1. LuMgNi4 [F-43m]: DFT-r2SCAN volume per atom 13.5 Å³/atom
2. CeN [Fm-3m]: DFT-PBE heat of formation -1.46 eV/atom [observed: formation enthalpy = -78.2 kcal/mol (298 K)]
3. Ag2TeI6 [C2/m]: DFT-r2SCAN heat of formation -0.21 eV/atom
4. ZrNF (zirconium nitride fluoride) [P3m1, #156]: rev-vdW-DF2 volume per atom 15.3 Å³/atom
5. CsYbBr$_3$ [Pnma, #62]: DFT-HSE06 calculated direct band gap 3.08 eV
6. Zr6CoAs2 [P-62m]: DFT-r2SCAN density 7.21 g/cm^3, energy relative to competing phases 11 meV per atom, cohesive energy (E$_{coh}$) 5.74 eV/atom, density of states at the Fermi level 0.78 per eV per atom
7. half-Heusler LiGaSi: DFT-r2SCAN density 3.46 g/cm^3, energy relative to competing phases 8 meV per atom, cohesive energy (E$_{coh}$) 3.27 eV/atom
8. LaOF [P-62m]: DFT-r2SCAN net spin moment 0.00 μB/atom
9. VOF (vanadium(III) oxyfluoride) [P4$_1$2$_1$2, #92]: DFT-r2SCAN density 4.36 g/cm^3, energy relative to competing phases 30 meV per atom, cohesive energy (E$_{coh}$) 5.74 eV/atom [observed: VOF (rutile, P42/mnm): density = 4.41 g/cm³ (X-ray density, X-ray cell)]
10. KMgSb [P4/nmm, #129]: DFT-HSE06 net spin moment 0.00 μB/atom
11. vacancy-ordered double perovskite Rb2ZrCl6 [Fm-3m]: r2SCAN+rVV10 incompressibility 18 GPa
12. Be$_2$PdS$_3$ [P-4m2, #115]: HSEsol volume per atom 15.4 Å³/atom
13. CsVCl3 [P63/mmc]: r2SCAN+rVV10 transport spin polarization for the optimal current direction 0.0 %, maximum altermagnetic spin splitting 0.00 eV, mean altermagnetic spin-splitting energy ⟨ΔE⟩ 0.000 eV, stabilization energy of the best altermagnetic state over the best non-altermagnetic state -0.4 meV per magnetic atom
14. CdNb$_2$O$_6$ (cadmium metaniobate) [C2/m, #12]: r2SCAN+rVV10 shear modulus 50 GPa, elastic modulus 131 GPa
15. NaAg$_2$BiF$_6$ [P2$_1$/c, #14]: DFT-HSE06 calculated direct band gap 5.17 eV
16. SnTe (tin telluride) [Pnma, #62]: r2SCAN+rVV10 heat of formation -0.27 eV/atom [observed: SnTe (Fm-3m): formation enthalpy = -60.6 kJ/mol (give or take 0.043, at 298 K, by mass spectrometry of the vapour)]
17. Tl$_3$ScF$_6$ [C2/m, #12], spin-restricted: DFT-r2SCAN density 6.78 g/cm^3, cohesive energy (E$_{coh}$) 4.42 eV/atom
18. YbScAs$_2$ [R-3m, #166]: DFT-r2SCAN net spin moment 0.00 μB/atom
19. lithium niobate-type magnesium titanate: DFT-PBE volume per atom 10.5 Å³/atom [observed: MgTiO3 (R-3): volume = 10.25 Å³/atom (diffraction)]
20. SrMg$_2$As$_2$ [P-3m1, #164]: r2SCAN+rVV10 net spin moment 0.00 μB/atom
21. MgB2C4 [Cmcm]: DFT-r2SCAN volume per atom 6.8 Å³/atom
22. MgGaSe2Br [P63mc]: DFT-r2SCAN electronic contribution to the dielectric constant from r2SCAN 5.03
23. KLiCd$_3$S$_4$ [R3m, #160]: DD-RSH-CAM with spin-orbit coupling calculated bandgap 3.21 eV
24. LuThNbO$_6$ [Imm2, #44]: DFT-r2SCAN electronic contribution to the dielectric constant from r2SCAN 5.61
25. Mn3W2Cl12 [C2/m]: r2SCAN+U+rVV10 calculated direct band gap 3.64 eV
26. Mg(OH)$_2$ (magnesium hydroxide) [Cm, #8]: vdW-DF-cx energy relative to competing phases 8 meV per atom
27. LaMn$_3$V$_4$O$_{12}$ [C2/m, #12]: PBE+U density 5.34 g/cm^3, density of states at the Fermi level 0.06 per eV per atom
28. Ba3Co2O6 [I4/mmm], double counting: following, kelvin: 600: PBEsol+DMFT at 600 K, paramagnetic calculated energy gap of the paramagnetic state from dynamical mean-field theory 2.1 eV, maximum single-axis long-lived local moment of the paramagnetic phase from DMFT 3.7 μ_B, maximum instantaneous local moment along a single axis (DMFT) 3.71 μ_B
29. Ni3Fe2TiO8 [P4332]: r2SCAN+U heat of formation -1.86 eV/atom
30. YAu$_4$In [F-43m, #216]: DFT-PBE density 13.24 g/cm^3, energy relative to competing phases 113 meV per atom, cohesive energy (E$_{coh}$) 3.56 eV/atom, density of states at the Fermi level 0.15 per eV per atom
31. La$_3$Ag$_3$Bi$_4$ [I-43d, #220]: DFT-PBE heat of formation -0.66 eV/atom
32. TaBr$_5$ (tantalum pentabromide) [C2/m, #12]: DFT-HSE06 calculated direct band gap 3.00 eV